{"formula": "gray Se", "xc": "revPBE+D3", "lattice constant a [Å]": 3.965, "lattice constant c [Å]": 5.146, "measured": "a = 4.36, c = 4.96 Å (γ)"}
{"formula": "RbPSe6", "sg": "Pca21", "case": "on the r2SCAN+rVV10 structure", "xc": "HSE06 with spin-orbit coupling", "calculated least direct gap [eV]": 2.65}
{"formula": "barite (BaSO₄)", "xc": "DFT-r2SCAN", "formation energy [eV per atom]": -2.45, "measured": "formation enthalpy -1423 kJ/mol (298 K)"}
{"formula": "rock-salt CrN", "sg": "Fm-3m", "xc": "PBE+U", "formation energy [eV per atom]": -0.42, "measured": "formation enthalpy -29.8 kcal/mol (298 K)"}
{"formula": "β-Ba₂TiO₄", "xc": "r2SCANh", "volume [Å³ per atom]": 17.7, "measured": "volume 17.61 Å³/atom (diffraction)"}
{"formula": "K₃Ta₂AsSe₁₁", "sg": "Cc, #9", "xc": "rev-vdW-DF2", "calculated least direct gap [eV]": 1.14}
{"formula": "Zr₅Sn₃", "sg": "P6₃/mcm, #193", "xc": "DFT-HSE06", "formation energy [eV per atom]": -0.68, "measured": "formation enthalpy -569.6 kJ/mol (direct synthesis calorimetry)"}
{"formula": "LiV₃O₈", "sg": "P2₁/m, #11", "xc": "DFT (LDA)", "remark": "the highest polar mode's", "TO phonon at Γ [cm⁻¹]": 1040}